formula & symmetry & system & measured & theory & remark & result \\
\hline
hexagonal InC & P6$_3$mc & - & - & LDA & - & volume 16 Å³ per atom \\
monoclinic Mn$_2$Fe$_3$Ni$_5$ & P2/m & -3% biaxial strain parallel to (001) & - & PBE & - & magnetic moment 1.5 μB per atom \\
MgGe2O3 & P4mm & - & - & rev-vdW-DF2 & - & hole mass (harmonic mean over directions) 1.344 m_e \\
orthorhombic W$_2$MoO$_9$ & Cmmm & +1% biaxial strain parallel to (001) & - & PBE & - & energy relative to the unstrained cell 3.777 meV/atom; mean in-plane stress, positive in tension 4.220 GPa \\
rhombohedral ordered In$_{0.5}$Ga$_{0.5}$AlO$_3$ & R3 & -0.8% biaxial strain parallel to (0001) & - & HSE06@PBE & - & calculated band gap 4.6 eV \\
perovskite SrTaNO2 & I4/mcm & +1.5% biaxial strain in the (100) plane & - & PBEsol & - & volume 13 Å³ per atom \\
InSbTe3 & - & sheet, +0.8% biaxial strain in its plane & - & MS2 & - & energy relative to the unstrained cell 0.666 meV/atom; mean in-plane stress, positive in tension 0.608 N/m \\
orthorhombic ordered Ge$_{0.375}$Si$_{0.625}$ & Pmm2 & +4.5% biaxial (001) strain at constant perpendicular cell length & - & GFN1-xTB (tight binding) & - & energy relative to the unstrained cell 42.68 meV/atom; mean in-plane stress, positive in tension 5.696 GPa \\
trigonal Eu$_3$CdNb$_2$O$_9$ & P-3m1 & - & - & PBE+U & - & formation energy -3.0 eV per atom \\
1T-HfS2 & P-3m1 & - & - & PBE0 & - & calculated smallest direct gap 3.410 eV \\
orthorhombic CsGe & Cmcm & - & - & PBE & - & density of states within about 0.2 eV of the Fermi level 0.622 states/eV per atom \\
rhombohedral Ba$_2$OS & R-3m & -1% biaxial strain parallel to (0001) & - & PBEsol & without LO-TO splitting & highest zone-center phonon 296 cm⁻¹ \\
tetragonal Ag & I4/mmm & - & Ag (Fm-3m): volume 17.05 Å³/atom (293 K, diffraction) & PBE & - & volume 18 Å³ per atom \\
SnZnSSe & - & sheet, on the lattice of SnCdSSe & - & PBEsol & doubtful & electron affinity 4.4 eV \\
monoclinic MnSnTa$_2$O$_8$ & C2/m & ferromagnetic (001) planes stacked antiferromagnetically & - & HSE06 & - & magnetic moment 0.0 μB per atom \\
ordered InSe$_{0.5}$S$_{0.5}$ & - & freestanding sheet, under an in-plane biaxial strain of +1.2% & - & BLYP & doubtful & electron affinity 5.0 eV \\
orthorhombic NbVP & Pnma & - & - & PBE & - & volume 14 Å³ per atom \\
WSeTe & - & sheet, +2% biaxial strain in its plane & - & PET-OMat-S (machine-learned potential) & - & energy relative to the unstrained cell 10.18 meV/atom; mean in-plane stress, positive in tension 2.274 N/m \\
tetragonal MgLuIn$_3$Zn$_3$ & P-4m2 & - & - & PET-OMat-S (machine-learned potential) & - & lowest optical phonon at the zone centre (negative if imaginary) 47.51 cm⁻¹ \\
monoclinic ordered Ge$_{1.5}$Si$_{1.5}$N$_4$ & Pm & -2% biaxial strain parallel to (001) & - & HSE06@PBE & - & calculated band gap 4.7 eV \\
trigonal ordered Ga$_{0.5}$In$_{0.5}$Sb & P3m1 & - & - & r²SCAN & - & volume 32 Å³ per atom \\
orthorhombic Hg$_2$MgSTe$_2$ & Imm2 & - & - & TASK & - & calculated smallest direct gap 0.858 eV \\
TaMoCo6 & P4/mmm & at 2.5 GPa & - & EAM (force field) & - & volume 12 Å³ per atom \\
tetragonal RhCuAl$_2$ & P4/mmm & +1% biaxial strain parallel to (001) & - & PBEsol & - & lowest optical phonon at the zone centre (negative if imaginary) 129.8 cm⁻¹ \\
hexagonal Be & P6$_3$/mmc & +1.6% biaxial strain parallel to (0001) & unstrained Be (P63/mmc): density 1.83 g/cm³ (fiber); unstrained Be (α, hP2, P63/mmc): a = 2.286, c = 3.584 Å (298 K) & PBEsol & - & lattice constant a 2.295 Å; lattice constant c 3.544 Å; density 1.852 g/cm³; mean distance to the nearest neighbour 2.212 Å; shortest distance from Be to its first shell of neighbours 2.212 Å; longest distance from Be to its first shell of neighbours 2.295 Å \\
orthorhombic Ba$_3$Ti$_2$PbO$_9$ & Cmmm & - & - & RPBE & - & hole mass (harmonic mean over directions) 1.462 m_e \\
rhombohedral CdMnTi$_2$O$_6$ & R-3 & 0% unlike-species pairs, R-3 ordering & - & RPBE & not the ground state & magnetic moment 0.5 μB per atom \\
BN & F-43m & -2% biaxial strain in the (001) plane & unstrained BN (cubic, F-43m): static permittivity 7.1 (300 K, IR reflectivity) & PBE+D4 & - & static dielectric constant 7 \\
orthorhombic ZrSiO$_4$ & Pmmm & external pressure of 5 GPa & ZrSiO4 (I41/amd) at ambient pressure: volume 10.99 Å³/atom (diffraction) & rigid-ion Morse (force field) & - & volume 11 Å³ per atom \\
SnHfS4 & Cmmm & - & - & PBEsol & - & density of states within about 0.2 eV of the Fermi level 0.072 states/eV per atom \\
L12 Pd$_3$Fe & Pm-3m & - & - & PBE & - & volume 15 Å³ per atom \\
Hf1 Mo2 Nb1 W2 & No. 44 & - & - & WC & - & density of states within about 0.2 eV of the Fermi level 0.570 states/eV per atom \\